Computed values

Be₂Al₂O₅ (space group P222₁) by DFT-r2SCAN → average volume per atom 18.4 Å3/atom
ZrMo2O8 (space group C2/c) by DFT-HSE06 → average volume per atom 13.1 Å3/atom [experiment: volume 13.00 Å³/atom (diffraction)]
La₂GaAlO₆ (space group P2₁/c) by DFT-HSE06 → average volume per atom 11.3 Å3/atom
Na₂PdV₂O₇ (space group C2/c) by r²SCAN+rVV10 → average volume per atom 12.7 Å3/atom
Ti₅Sn₂H₈ (space group Cmmm) by DFT-r2SCAN → average volume per atom 10.1 Å3/atom
Rb7GaP8O24 (space group P1) by r²SCAN+rVV10 → average volume per atom 15.9 Å3/atom
NH₄Ga₃F₉ (space group P6₃mc) by DFT-PBEsol → average volume per atom 10.8 Å3/atom
ZnBeSiO₄ (space group R3̄) by DFT-r2SCAN → average volume per atom 10.5 Å3/atom
TiB₄ (space group Immm) by DFT-PBEsol → average volume per atom 8.4 Å3/atom
AuO (space group I41/a) by DFT-r2SCAN → average volume per atom 14.3 Å3/atom
La₂GeP₂O₂ (space group P4̄m2) by r²SCANh → average volume per atom 19.8 Å3/atom
SrScO(BO₃) (space group Pnma) by DFT-r2SCAN → average volume per atom 12.5 Å3/atom